Mo2 S1 Se3, two-dimensional (2D) nanosheet; r²SCAN (remark: doubtful); electron affinity: 3.78 eV
Cd1 Mg3 S4 (Pm-3m); PBE (remark: without LO-TO splitting); top optical phonon: 279 cm⁻¹
Cd3 Mg1 Mn4 O8 (P3m1); PBEsol (remark: not the ground state); energy of formation: -1.33 eV per atom
Ge1 Mn1 Pt1 (P63/mmc), (0001)-layered antiferromagnetic order; PBE; lattice constant a: 4.338 Å; lattice constant c: 5.683 Å; density: 11.57 g/cm³; mean distance to the nearest neighbour: 2.617 Å
LaTe2 (P4/nmm); r²SCAN+D3(BJ); lattice constant a: 4.546 Å; lattice constant c: 9.211 Å; density: 6.875 g/cm³; mean distance to the nearest neighbour: 3.283 Å; shortest distance from La to another atom: 3.317 Å [measured: a = 4.53, c = 9.12 Å (Fe2As structure), density = 6.82 g/cm³ (Fe2As structure)]
Fe2 Si2 Zr1 (I4/mmm), (001) biaxial strain, ε = +1.2%; LDA; density of states within about 0.2 eV of the Fermi level: 0.704 states/eV per atom
Ta3Ni2Si (Fd-3m), at 7.5 GPa; PBEsol (remark: doubtful: the average over energy may be far from the value at the Fermi level itself, and can even change the other way); density of states within about 0.4 eV of the Fermi level: 0.828 states/eV per atom
C2 Ge3 S2 (P3), (0001) biaxial strain, ε = +1%; r²SCAN; volume: 19.9 Å³ per atom
SnSiO4 (Cmmm); rSCAN; theoretical smallest direct gap: 2.527 eV
Co1 Ni3 O4 (Cmmm), +3% axial strain in the [001] direction; rigid-ion Morse (force field); energy relative to the unstrained cell: 6.766 meV/atom; uniaxial stress, positive in tension: 7.624 GPa
Cu1 O2 Sn1, two-dimensional (2D) nanosheet, +1.5% in-plane biaxial strain; PBE; energy relative to the unstrained cell: 4.612 meV/atom
Mg2 Pb1 Sr1 (P4/mmm); rSCAN; density of states within about 0.2 eV of the Fermi level: 0.491 states/eV per atom; mean Fermi velocity: 6.760 10⁵ m/s
CaCN2 (R-3m), -0.5% biaxial strain in the (0001) plane; PBEsol; hole mass (harmonic mean over directions): 0.816 m_e; energy relative to the unstrained cell: 0.320 meV/atom; mean in-plane stress, positive in tension: -0.553 GPa
ZnHgSeTe (P3m1); HSE06; theoretical band gap: 0.18 eV
manganese selenide (R-3m), (11-20) biaxial strain, ε = +2%; LDA; volume: 18.5 Å³ per atom [measured: unstrained MnSe (P63mc): volume = 24.70 Å³/atom (diffraction)]
Cd1 S2 Sn1 (P4mm); rev-vdW-DF2 (remark: doubtful); density of states within about 0.2 eV of the Fermi level: 0.137 states/eV per atom